DFT results

GeLi2SSe3Sn (Cm), +0.8% isotropic strain within the (100) plane by SevenNet-0 (machine-learned potential) -> volume per atom 24.7 Å³ per atom
AlInSe2Te (Cm), +0.8% isotropic strain within the (001) plane by rVV10 -> volume per atom 27.5 Å³ per atom
wurtzite-derived zinc silicon nitride, +1% isotropic strain within the (001) plane by PBEsol -> volume per atom 10.4 Å³ per atom
thallium aluminum molybdate (P-3m1) by r2SCAN -> volume per atom 16.5 Å³ per atom
Hg4SSeTe2 (P3m1) by LDA -> volume per atom 29.7 Å³ per atom
AgBS2 (I-42d), -2% biaxial strain in the (001) plane by PET-OMat-S+D3(BJ) (machine-learned potential) -> volume per atom 15.5 Å³ per atom
Hg4MgSTe4 (Imm2), uniaxial strain ∥ [001]: -2% by N12 -> volume per atom 32.3 Å³ per atom
Hg3PbSeTe3 (R3m) by HSE06 -> volume per atom 36.5 Å³ per atom
AlAs2Ga2N (Imm2), uniaxial strain ∥ [100]: +2.25% by SevenNet-l3i5 (machine-learned potential) -> volume per atom 18.6 Å³ per atom
Pt3AuZn4 (P4/mmm) by r2SCAN+SOC -> volume per atom 14.5 Å³ per atom
La3OSn (Pm-3m), +1.6% isotropic strain within the (001) plane by LDA -> volume per atom 25.3 Å³ per atom
CePt5 (P6/mmm) by PBEsol -> volume per atom 17.9 Å³ per atom; vs measured: volume 18.19 Å³/atom (diffraction)
Ti2NiGa (P4/mmm) by MACE-MPA-0 (machine-learned potential) -> volume per atom 14.5 Å³ per atom
Ga2SSb (C2/m) by PET-OMAD-S (machine-learned potential) -> volume per atom 20.4 Å³ per atom
Cs3KGaI5 (P1) by r2SCAN -> volume per atom 52.4 Å³ per atom
B2Ir2LaN (I4/mmm), uniaxial strain ∥ [001]: +1.6% by r2SCAN+rVV10+SOC -> volume per atom 12.8 Å³ per atom
Lu3AlC2F4 (Cm) by r2SCAN (remark: doubtful: two programs disagree under PBEsol) -> volume per atom 13.3 Å³ per atom
Y2SiGe (Amm2) by PET-OMat-S (machine-learned potential) -> volume per atom 22.3 Å³ per atom
As2Ga3N (P3m1) by PBEsol -> volume per atom 18.7 Å³ per atom
Mo (P6/mmm) by PBEsol -> volume per atom 15.6 Å³ per atom; vs measured: Mo (Im-3m): volume 15.57 Å³/atom (diffraction)
beta-oxalic acid (C2H2O4), P = 3 GPa by r2SCAN+D3(BJ) -> volume per atom 8.2 Å³ per atom; vs measured: C2H2O4 (P21/c) at ambient pressure: volume 9.65 Å³/atom (192 K, diffraction)
SrNbNO2 (Ima2) by PET-OMAD-S (machine-learned potential) -> volume per atom 13.2 Å³ per atom
La2AlZn (Cmmm) by PET-MAD-S 1.6 (machine-learned potential) -> volume per atom 26.9 Å³ per atom
Ga2NSb (Pmc21), uniaxial strain ∥ [100]: +1.2% by HSE06 -> volume per atom 18.8 Å³ per atom
ordered Hf0.5Zr0.5O2 (P-4m2), superlattice with a 1 + 1 repeat by PBEsol -> volume per atom 11.0 Å³ per atom
Fr2K6SeTe3 (Fmm2) by PET-MAD-S 1.6 (machine-learned potential) -> volume per atom 47.6 Å³ per atom
ordered Si0.25Ge0.75C (P-43m) by PET-OMAD-S (machine-learned potential) -> volume per atom 11.5 Å³ per atom
GaN5Y4 (C2/m) by HSE06 -> volume per atom 13.6 Å³ per atom
Cd7S4Se3 (R3m) by Stillinger-Weber (force field) -> volume per atom 26.0 Å³ per atom
CaGe3Rh (I4mm) by LDA -> volume per atom 18.5 Å³ per atom
lithium auride (P4/mmm), superlattice with a 3 + 3 repeat by AM05 -> volume per atom 16.4 Å³ per atom
Rb2KTlCl4 (P2/m) by HSE06 -> volume per atom 35.1 Å³ per atom